Compound & Symmetry & System & Method & Remark & Result & measured \\
\hline
RbNiCl3 & P63/mmc & -1% biaxial strain in the (0001) plane & PBEsol & - & largest on-site spin moment 1.410 μB; energy difference ΔE with respect to the unstrained lattice 0.950 meV per atom; average in-plane stress (σ$_{xx}$ + σ$_{yy}$)/2 (tensile > 0) -0.476 GPa & unstrained RbNiCl3 (P63/mmc): ordered moment = 1.3 μB (for Ni, neutron diffraction) \\
Ca$_{2}$VFeO$_{5}$ & Cc, no. 9 & - & r²SCAN & - & largest on-site spin moment 3.890 μB & - \\
CoBr$_{2}$ & - & 2D slab, in-plane strain: -1.5%, biaxial & PBEsol & - & largest on-site spin moment 2.372 μB; energy difference ΔE with respect to the unstrained lattice 3.103 meV per atom; average in-plane stress σ$_{2D}$ (+ tensile, − compressive) -0.843 N/m & - \\
SnNiPF & P4/mmm, no. 123 & P = 8 GPa & HSE06 & doubtful: the cells may be in different spin or electronic states, so their differences needn't come from the stated change & largest on-site spin moment 0.862 μB & - \\
Rb$_{4}$CaNi$_{3}$F$_{12}$ & R$\bar{3}$m, no. 166 & - & PBE+U & - & largest on-site spin moment 1.830 μB & - \\
Mn$_{6}$SnBi & P$\bar{6}$m2, no. 187 & (11$\bar{2}$0) in-plane biaxial strain of -3% & LDA & - & largest on-site spin moment 2.019 μB & - \\
Na$_{2}$La$_{2}$V$_{3}$O$_{10}$ & I4/mmm, no. 139 & - & PBE+U & - & largest on-site spin moment 1.010 μB & - \\
V$_{3}$InO$_{6}$ & R3, no. 146 & (10$\bar{1}$0)-layered antiferromagnetic order & PBE+U & doubtful: the run may have ended in a false, metastable or unconverged electronic or spin state & largest on-site spin moment 1.795 μB & - \\